First-principles data

Crystal; Symmetry; System; lab value; Functional; Remark; Result
tetragonal Ca2SiTe4; I-42m, No. 121; -; -; r2SCAN; without LO-TO splitting; top optical phonon 364 cm⁻¹
tetragonal CaH8Sr3; I4/mmm, No. 139; -; -; PBEsol; -; volume 15 Å³ per atom
tetragonal CsNaO4Se; I-4, No. 82; -; -; HSE06; -; calculated smallest direct gap 5.788 eV
zinc silicate phase III; -; -0.5% (010) biaxial strain; "Zn2SiO4 (Pnma): a = 10.29, b = 6.671, c = 5.069 Å (synchrotron powder XRD, on the paper's own axes); unstrained Zn2SiO4 (willemite, R-3): density = 3.9 g/cm³"; r2SCAN; -; "lattice constant a 10.23 Å; lattice constant b 6.688 Å; lattice constant c 5.039 Å; density 4.294 g/cm³; mean distance to the nearest neighbour 1.722 Å; shortest distance from O to its first shell of neighbours 1.627 Å"
orthorhombic IrPTe; Pca2_1, No. 29; -; -; BEEF-vdW; -; hole mass (harmonic mean over directions) 0.450 m_e
tetragonal Ge3Mo2Si5W2; P4mm, No. 99; -; -; r2SCAN+rVV10; -; density of states within about 0.4 eV of the Fermi level 0.131 states/eV per atom
cubic Mo3P (trimolybdenum phosphide); Pm-3n, No. 223; -; -; PBEsol; -; resistivity at 300 K 22 μΩ cm
tetragonal As2Be2Ra; I4/mmm, No. 139; -; -; r2SCAN; -; volume 21 Å³ per atom
tetragonal Bi2GeIn4S; I-42m, No. 121; -; -; SCAN+rVV10; -; energy of formation -0.1 eV per atom
orthorhombic AlCu4; Cmmm, No. 65; -; -; GAM; -; energy of formation 0.2 eV per atom
trigonal InKMo2O8; P-3m1, No. 164; -; -; DD-RSH-CAM; -; calculated band gap 8.2 eV
cubic Ag7Sn; Fm-3m, No. 225; +1.5% (111) biaxial strain; -; N12; without LO-TO splitting; top optical phonon 164 cm⁻¹